At the HSE06 level, tetragonal disodium tellurate [I4/mmm] (remark: doubtful: two programs disagree under PBEsol) shows a calculated direct band gap of 3.873 eV.

At the r2SCAN level, Ti5GaAl4 [P4/mmm] shows a theoretical density of 4.344 g cm⁻³, an average distance from each atom to its closest neighbor of 2.803 Å, a unit-cell parameter a of 2.806 Å, a length of lattice vector c of 20.25 Å and an average distance from the Ga site to its 12 nearest neighbors of 2.798 Å.

According to Stillinger-Weber (force field), tetragonal Cd4S2SeTe [P-4m2] (remark: without LO-TO splitting) has a maximum zone-center phonon frequency (no LO-TO splitting) of 366 1/cm.

At the PET-MAD-S 1.6 (machine-learned potential) level, trigonal TlCaRhI6 [P312] shows a bulk modulus of 13 GPa.

According to PBEsol, tetragonal strontium orthosilicate [I4/mmm] has a static relative permittivity of 16.6.

At the rVV10 level, monoclinic At2Cl [C2] (on the lattice of At2Br) shows a frequency of the lowest Γ-point optical mode (negative values denote imaginary frequencies) of 17.34 1/cm.

According to r2SCAN+SOC, cubic LiMoOsAl [F-43m] (-1.2% biaxial strain in the (001) plane) has an atomic volume of 13.6 Å³ per atom.

According to r2SCAN, orthorhombic MgY2Rh2 [Immm] (at 3 GPa) has an electronic density of states near the Fermi level (within about 0.2 eV) of 0.494 states/eV per atom.

According to LDA, monoclinic SrAgO2 [C2/m] (+2.4% uniaxial strain along [001]) has an atomic volume of 14.8 Å³ per atom.

According to HSE06, Al2B3N5 [I-4m2] has a calculated band-gap energy of 3.76 eV.

According to SevenNet-0 (machine-learned potential), rhombohedral MgSc2GeO6 [R3] has a frequency of the lowest Γ-point optical mode (negative values denote imaginary frequencies) of 188.1 1/cm.

At the PBEsol level, rhombohedral CdZn4Se4Te [R3m] (+0.8% biaxial strain in the (11-20) plane) (remark: without LO-TO splitting) shows a maximum zone-center phonon frequency (no LO-TO splitting) of 226 1/cm.

According to LDA, tetragonal MgAg2SiS4 [I-4] has a CBM effective mass of 0.22 mₑ.

At the r2SCAN level, inverse Heusler Ti2CoGe (remark: without LO-TO splitting) shows a maximum zone-center phonon frequency (no LO-TO splitting) of 292 1/cm.

According to PBEsol+D3(BJ), CdO [Fm-3m] (remark: without LO-TO splitting) has a maximum zone-center phonon frequency (no LO-TO splitting) of 273 1/cm. Experimentally, it has a highest zone-centre phonon of 262 cm⁻¹ (rocksalt, infrared measurements).

At the PBEsol level, orthorhombic TaNb3V4Al4 [Pmm2] (+1% biaxial strain in the (001) plane, other dimensions held) (remark: without LO-TO splitting) shows a maximum zone-center phonon frequency (no LO-TO splitting) of 498 1/cm.